Computed values

* MgS (P63mc): LAK volume per atom 22.7 Å^3/atom [expt.: MgS (Fm-3m): volume 17.61 Å³/atom (diffraction)]
* SnZnO3 (R32): GGA-PBE calculated band-gap energy 1.21 eV [expt.: SnZnO3 (phase not stated): band gap 3.5 eV (1e+20 carriers per cm³)]
* InVTe4 (P21/m), spins ferromagnetic: PBE+D3(BJ) calculated band-gap energy 0.00 eV
* EuZnAlP2 (P2/m): GGA-PBE D_calc 5.133 g/cc, average nearest-neighbour interatomic distance 2.543 Å, a-axis length 6.601 Å, unit cell dimension b 4.168 Å, unit-cell parameter c 7.203 Å, β (conventional cell) 90.10 degrees